DFT results

With PBEsol+U, we obtain for Ba₃ZrRu₂O₉ (barium zirconium ruthenium oxide) in P6₃/mmc, no. 194 a density of states N(E) averaged over approximately EF ± 0.4 eV of 0.482 states/eV per atom.
With r²SCAN, we obtain for Se substituting for Zn in chalcopyrite ZnGeP2 in I-42d (1 in 8) an a-axis lattice constant of 5.477 Å, a unit-cell parameter c of 10.79 Å, an average bond length at the dopant site (4 nearest neighbors) of 2.728 Å and a lattice volume change on a per-atom basis of 1.617 %.
With HSE, we obtain for La substituting for Ti (site 2 of 2) in D024 TiPt3 in P63/mmc (1 in 8) a density of states N(E) averaged over approximately EF ± 0.4 eV of 0.293 states/eV per atom.
With HSE, we obtain for a (101̄0)-oriented surface of Mg₃NiIn₃Ge₂ (magnesium nickel indium germanide) in P6̄2m, no. 189 (6.3 Å thin film) a density of states N(E) averaged over approximately EF ± 0.2 eV of 0.373 states/eV per atom.
With DFT-LDA, we obtain for the intermetallic Nb₂Co₃Sn (101̄0) surface in P6₃/mmc, no. 194 (4.3 Å thin film) (remark: doubtful) a degree of spin polarisation around EF of -13.52 %.
With r²SCAN, we obtain for the intermetallic W₂Mo₂Co (010) surface in Cm, no. 8 (6.3 Å thin film) an E_vac − EF of 3.80 eV.
With MACE-MPA-0 (machine-learned potential), we obtain for Sc₂Rh₄Zn₂B (scandium rhodium zinc boride) in I4/mmm, no. 139 an average volume per atom of 14.5 Å³/atom.
Calculations on a neutral Ga-site vacancy (site 3 of 4) in intermetallic La₂NiGa₁₀ in I4/mmm, no. 139 (26-atom simulation cell) with r²SCAN+SOC yield a density of states N(E) averaged over approximately EF ± 0.4 eV of 0.289 states/eV per atom.
Calculations on ordered Ga₀.₂Sc₀.₄Al₀.₄N in C2/m, no. 12 with PET-MAD-S 1.6+D3(BJ) (machine-learned potential) yield a formation enthalpy of -1.54 eV atom⁻¹.
Calculations on a neutral Ta-on-Ti antisite (site 3 of 3) in Ti3Ta4SiC4 in P3m1 (48-atom cell) with rev-vdW-DF2 yield a density of states N(E) averaged over approximately EF ± 0.4 eV of 0.499 states/eV per atom.
Calculations on FeRhCu2 in I-4m2 with HSEsol yield a magnetic moment per atom of 1.06 Bohr magnetons per atom.
Calculations on CaMg₅P₄ (calcium magnesium phosphide) in P3̄m1, no. 164 with BEEF-vdW (remark: without LO-TO splitting) yield a top zone-centre optical mode of 346 1/cm.
Calculations on ordered Mg₀.₂₅Cd₀.₇₅O in Cmmm, no. 65 with r²SCAN yield an average volume per atom of 12.2 Å³/atom.
With GGA-PBEsol, we obtain for intermetallic Nb₃Mo in Fmmm, no. 69 a density of states N(E) averaged over approximately EF ± 0.4 eV of 1.051 states/eV per atom.
With r²SCAN, we obtain for a substitutional Pb impurity at the Na site (site 1 of 2) in weberite GaNiNa₂F₇ (sublattice concentration 1/8) (remark: not the ground state) an a-axis lattice constant of 7.157 Å, a lattice parameter b of 10.29 Å, a unit-cell parameter c of 7.541 Å, an average bond length at the dopant site (8 nearest neighbors) of 2.562 Å and a lattice volume change on a per-atom basis of 3.562 %.
With r²SCAN+SOC, we obtain for a neutral Ge-site vacancy (site 2 of 4) in CaGe₂ (calcium digermanide) in P3̄m1, no. 164 (36-atom simulation cell) a density of states N(E) averaged over approximately EF ± 0.4 eV of 0.185 states/eV per atom.
Calculations on a neutral As antisite on the In site (site 2 of 4) in In₇AsSb₆ in I4̄m2, no. 119 (supercell size: 28 atoms, reference: pure elements) with HSE (remark: doubtful: it includes the strain energy of another functional's geometry) yield an energy of formation of 1.71 eV.
With BEEF-vdW, we obtain for a substitutional Ni impurity at the Au site (site 1 of 2) in intermetallic VAu₃ in I4/mmm, no. 139 (sublattice concentration 1/24) a density of states N(E) averaged over approximately EF ± 0.4 eV of 0.922 states/eV per atom, a degree of spin polarisation around EF of -2.63 %, a total spin magnetic moment of the cell of 0.407 μ_B and a highest spin magnetic moment among all atomic sites of 2.399 μ_B.
Calculations on a substitutional Fe impurity at the Pt site in Li₂PtH₆ (lithium hexahydridoplatinate(IV)) in Fm3̄m, no. 225 (sublattice concentration 1/8) with MACE-MPA-0+D3(BJ) (machine-learned potential) yield a ΔE_sub of 2.29 eV.
With MACE-MPA-0 (machine-learned potential), we obtain for intermetallic CaMg₂Ir in Cmcm, no. 63 (remark: without LO-TO splitting) a top zone-centre optical mode of 285 1/cm.
Calculations on a substitutional Au impurity at the Zn site in Y₂Pd₄ZnSi₃ (yttrium palladium zinc silicide) in P4̄m2, no. 115 (sublattice concentration 1/4) with DFT-LDA yield a density of states N(E) averaged over approximately EF ± 0.4 eV of 0.567 states/eV per atom.
Calculations on ordered Cs₀.₅K₀.₅VN₂ in I4̄m2, no. 119 with OFR2 yield an average volume per atom of 17.6 Å³/atom.
Calculations on intermetallic YCu₄Al₂ in I4/mmm, no. 139 with r²SCAN yield an average volume per atom of 14.7 Å³/atom.
With GGA-PBEsol, we obtain for a substitutional W impurity at the Cu site (site 2 of 2) in kesterite-type ZnCu₂GeTe₄ (sublattice concentration 1/8) a ΔE_sub of 3.20 eV.
With GGA-PBEsol, we obtain for intermetallic ScVFe₂ in P4/mmm, no. 123 (remark: doubtful) a Fermi-surface average of vF of 1.916 10⁵ m/s.
With SCAN+rVV10, we obtain for intermetallic CrIr₃ in P6₃/mmc, no. 194 a density of states N(E) averaged over approximately EF ± 0.4 eV of 0.617 states/eV per atom, a degree of spin polarisation around EF of 44.28 % and a highest spin magnetic moment among all atomic sites of 1.492 μ_B.
Calculations on a slab cut parallel to the (101) plane of Ca₃W₂N₆ (calcium tungsten nitride) (~8 Å thick, indexed on the ordered crystal's axes, outermost N replaced by P) with GGA-PBEsol yield an E_vac − E_VBM of 5.10 eV.
Calculations on a slab cut parallel to the (112̄0) plane of LaRhGe (lanthanum rhodium germanide) (~8 Å thick, indexed on the ordered crystal's axes, outermost Ge replaced by Pb) with r²SCAN yield a density of states N(E) averaged over approximately EF ± 0.2 eV of 0.659 states/eV per atom.
Calculations on Ba₅Nb₄O₁₅ (barium niobium oxide) in P3̄m1, no. 164 with revM11 yield a calculated largest energy gap near the Fermi level of 9.822 eV and a calculated HOMO-LUMO gap of 9.822 eV. In experiments on it, the band gap is 3.78 eV (powder, diffuse reflectance).
With SCAN+rVV10, we obtain for the HgPb₂O₂Cl₂ (110) surface in C2/m, no. 12 (11.0 Å thin film) (remark: doubtful: it includes the strain energy of another functional's geometry) a surface formation energy of 0.49 J m-2.
With HISS, we obtain for the (001) surface of In2HfCl2Br4 in C2/m (11.9 Å film) an E_vac − E_VBM of 7.30 eV.
With HSE, we obtain for the Zn₃S₂Se (101̄0) surface in P31m, no. 157 (17.3 Å thin film) a calculated band gap Eg of 3.17 eV.